CsClF (I4/mmm, tetragonal), (110) surface plane, 6.0 Å film by DFT-r2SCAN → surface energy γ 0.12 J/m^2
Ca2Pt2Pd2P3 (I-4m2), neutral Pd-on-P antisite (4-fold site), 36-atom cell by DFT-PBEsol (remark: doubtful: it relaxed to a cell whose proportions differ from the given one's by over 8%) → D(E) averaged from about 0.4 eV below to about 0.4 eV above EF 0.389 states/eV per atom
ZnVO3 (P-1, triclinic), (001) surface plane, 10.0 Å film by MS1 → largest local spin magnetic moment μ_spin 1.006 μ_B
ZrPtPdIn (F-43m, cubic), (110) surface plane, 9.3 Å film by HSE12+SOC → D(E) averaged from about 0.2 eV below to about 0.2 eV above EF 0.396 states/eV per atom
V2Al3 (P4_132, cubic) by WC → D(E) averaged from about 0.4 eV below to about 0.4 eV above EF 0.946 states/eV per atom
Ag5Sn, (010) thin film, about 9 Å thick ({110} on the underlying cubic axes), with In for the outermost Ag by DFT-r2SCAN → calculated E_gap 0.00 eV
Hf3N (P6_322, hexagonal), (11-20) surface plane, 11.0 Å film by DFT-HSE06 → calculated E_gap 0.00 eV
tetragonal dimagnesium titanate, substitutional Te on the Ti site (Te_Ti), 1 in 4 by HSE12 → calculated largest Eg near the Fermi energy 3.277 eV, calculated energy gap between occupied and unoccupied states 3.277 eV
Ac4O4Br3Cl (I4mm) by MACE-MPA-0 (machine-learned potential) → K0 60 GPa
Cr2Al3 (P4_132, cubic), (001) surface plane, 12.9 Å film by r2SCAN+rVV10 (remark: doubtful: the cells may be in different spin or electronic states, so their differences needn't come from the stated change) → surface energy γ 1.38 J/m^2
MgTiAuAg (F-43m, cubic) by MACE-MPA-0 (machine-learned potential) → K0 95 GPa
wurtzite aluminium arsenide by PET-OMat-S (machine-learned potential) → K0 67 GPa; vs lab value: AlAs (zincblende, F-43m): bulk modulus 77 GPa
RuSn2 (I4/mcm) by DFT-PBEsol → E_f -0.19 eV atom⁻¹
barium iridium trioxide (BaIrO3) (P6_3mc, hexagonal) by MACE-MPA-0 (machine-learned potential) → mean atomic volume 15.2 A^3/atom; vs lab value: BaIrO3 (Pm-3m): volume 13.79 Å³/atom (diffraction)
Y2Au3Al4Sn (C222, orthorhombic), substitutional Zn on the Al site (Zn_Al) (site 1 of 3), 1 in 12 by DFT-HSE06 → D(E) averaged from about 0.4 eV below to about 0.4 eV above EF 0.275 states/eV per atom
Ru2CoNiGe4 (Cm, monoclinic), (010) surface plane, 7.5 Å film by DFT-HSE06 → D(E) averaged from about 0.2 eV below to about 0.2 eV above EF 0.318 states/eV per atom